- C14H14B2N2O12Pt in P-1: r2SCAN+rVV10 mean atomic volume 9.5 A^3/atom [experiment: volume = 10.03 Å³/atom (173 K, diffraction)]
- Hf2Ni5Ir in Pbam: r2SCAN meta-GGA mean atomic volume 13.1 A^3/atom
- Cs3Ge2Br4Cl3 in Imm2: r2SCAN+rVV10 mean atomic volume 34.0 A^3/atom
- K2VCl6 in Immm: r2SCAN+U+rVV10 mean atomic volume 24.8 A^3/atom